Computed values

With hybrid DFT (HSE06), we obtain for Nb₇Sn in I4/mmm, tetragonal an atomic volume of 18.3 A^3/atom.
With PBEsol+SOC, we obtain for GePbPt₅ in P4/mmm, tetragonal a computed electronic band gap of 0.00 eV.
Calculations on Hg₈SeTe₇ in Pmm2, orthorhombic (-2.4% equibiaxial strain in (001)) with DFT (PBEsol) yield an atomic volume of 33.4 A^3/atom.
With HSE06+D3, we obtain for C₁₀H₆S₂ in P-1, triclinic (external pressure of 0.5 GPa) a computed electronic band gap of 3.27 eV.
Calculations on Fe₃Hf₄Ir in P4/mmm, tetragonal with PBEsol+SOC yield a N(E) within ~0.2 eV of EF of 0.595 states/eV per atom, a maximum spin magnetic moment on a single atom of 0.568 μB and a largest magnitude of the atomic orbital moment μL of 0.016 μB.
With DFT (PBEsol), we obtain for CoTa in Pm-3m, cubic (remark: not the ground state; doubtful) a N(E) within ~0.2 eV of EF of 1.234 states/eV per atom.
With DFT-LDA, we obtain for CoFe₂Ni₃Pt₂ in Pmmm, orthorhombic (remark: doubtful: it includes the strain energy of another functional's geometry) a ΔEf of -0.11 eV per atom.
With hybrid DFT (HSE06), we obtain for Cd₅Hg₂Te₇ in R3m, rhombohedral (+3% equibiaxial strain in (0001)) a computed electronic band gap of 0.59 eV.
Calculations on As₂Ba₂CaCd₂MgP₂ in Cm, monoclinic with DFT (PBEsol) yield a harmonic mean of the directional hole effective masses of 0.256 m0.
Calculations on Cd₂Hg₂S₇SeZn₄ in Pm, monoclinic (+3% shear, axes [010] and [001]) with DFT (r2SCAN) yield an electron band mass of 0.13 m0.
Calculations on S₂Se₄TiW₂ in P3m1, trigonal ([11-20] axis strained uniaxially by -3.6%) with HSE12 yield a computed electronic band gap of 0.00 eV.
With hybrid DFT (HSE06), we obtain for MoO₆TaV₂ in R3, rhombohedral (+1.6% equibiaxial strain in (0001)) (remark: doubtful: the cells may differ in a second way, such as a distortion that only some of them made, so their differences needn't come from the stated change) a magnetic moment per atom of 0.30 Bohr magnetons per atom.
Experimentally, unstrained SnO (P4/nmm) has a refractive index of 2.78 (at 589 nm). With r²SCAN+rVV10, we obtain for stannous oxide (SnO) in Pca2₁, orthorhombic ([100] axis strained uniaxially by +1.5%) a threshold energy for strong absorption (10 per micrometer) of 2.942 eV, a 589 nm reflectivity of 23.51 %, a real refractive index (589 nm) of 2.883, an imaginary refractive index (589 nm) of 0.008, a real refractive index (193 nm) of 1.539 and an imaginary refractive index (193 nm) of 1.240.
With DFT (PBEsol), we obtain for GaMnNiPt in F-43m, cubic (external pressure of 12 GPa) a N(E) within ~0.2 eV of EF of 0.604 states/eV per atom, an average vF of 4.621 10⁵ m/s, a spin polarization ratio near the Fermi energy of -28.86 % and a maximum spin magnetic moment on a single atom of 3.406 μB.
Calculations on In3GaSe4 in R3m with PET-MAD-S 1.6+D3(BJ) (machine-learned potential) yield a Hill shear modulus of 16.90 GPa, a Young's modulus (Voigt–Reuss–Hill average) of 42.80 GPa, an elastic constant C11 of 74.99 GPa, an elastic constant C12 of 23.42 GPa, an elastic constant C13 of 12.02 GPa and an elastic constant C33 of 43.20 GPa.
Calculations on HgZn4S3Se2 in Imm2 (+1.2% biaxial strain in the (100) plane) with PET-OMat-S (machine-learned potential) yield an atomic volume of 23.2 A^3/atom.
With DFT (r2SCAN), we obtain for Sr5Cd in P4/mmm a ΔEf of -0.11 eV per atom.
When unstrained CdGeP2 (I-42d) is measured, the band gap is 1.8 eV. With hybrid DFT (HSE06), we obtain for cadmium germanium phosphide chalcopyrite (+2.4% equibiaxial strain in (110)) a computed lowest direct bandgap of 1.505 eV, a 50th-percentile optical transition energy of 4.674 eV, a ΔE vs. the undeformed cell of 11.34 meV atom⁻¹ and a ⟨σ∥⟩ (tension positive) of 3.345 GPa.
Calculations on NiTa in Pm-3m, cubic (using the TaCu cell parameters) with optB88-vdW (remark: doubtful) yield an average vF of 3.207 10⁵ m/s.
With SG4, we obtain for AlBMn in Cmmm, orthorhombic a computed electronic band gap of 0.00 eV.
Calculations on LaMn₂ in Fd-3m, cubic (using the LaAl₂ cell parameters) with hybrid DFT (HSE06) yield a computed electronic band gap of 0.00 eV.
With DFT (r2SCAN), we obtain for AgCu in P4/mmm, tetragonal a 589 nm reflectivity of 83.94 %, a real refractive index (589 nm) of 0.555, an imaginary refractive index (589 nm) of 3.378, a real refractive index (193 nm) of 1.035 and an imaginary refractive index (193 nm) of 1.366.
With DFT (r2SCAN), we obtain for nickel diselenide (NiSe₂) in C2/m, monoclinic a ⟨d⟩ from the Ni site to its 6 NNs of 2.423 Å.
With PBEsol+DMFT, we obtain for infinite-layer nickelate GdNiO₂ (external pressure of 12 GPa) a long-time d-shell moment in the paramagnet (maximum over sites) of 0.672 μB, a largest equal-time local magnetic moment of any d shell of 1.072 μB and a quasi-particle mass in units of the bare band mass of 6.996.
With hybrid DFT (HSE06), we obtain for CuKMgSe₂ in P2/c, monoclinic a computed lowest direct bandgap of 3.407 eV.
Calculations on LaMnP2 in R-3m with hybrid DFT (HSE06) yield a N(E) within ~0.2 eV of EF of 0.472 states/eV per atom, a spin polarization ratio near the Fermi energy of 75.06 % and a maximum spin magnetic moment on a single atom of 4.113 μB.
Calculations on AlGaN2 in P3m1 (P3m1 order with 38% unlike pairs) with DFT-LDA (remark: doubtful: it includes the strain energy of another functional's geometry) yield a ΔE relative to the P3m1 ordered structure (25% unlike pairs) of -0.050 meV atom⁻¹.
Calculations on Nb3TiC2Sn2 in P3m1 with OFR2 yield an atomic volume of 15.5 A^3/atom.
With PET-OMat-S (machine-learned potential), we obtain for Al₄Co₄NbTaTi₂ in Cm, monoclinic an atomic volume of 14.1 A^3/atom.
Calculations on F₃HLi₄ in Pm-3m, cubic with hybrid DFT (HSE06) (remark: doubtful: the differences between the cells may be largely numerical noise or rounding) yield an electron band mass of 1.20 m0.
Calculations on Mn₃Ti₃V₂ in Immm, orthorhombic with MACE-MPA-0 (machine-learned potential) yield a ΔEf of -0.27 eV per atom.
With DFT (r2SCAN), we obtain for LaMg₃Sc₂ in P4/mmm, tetragonal a lattice parameter a of 3.563 Å, a c-axis length of 12.20 Å, a theoretical density of 3.234 g/cm³ and a mean NN distance of 3.176 Å.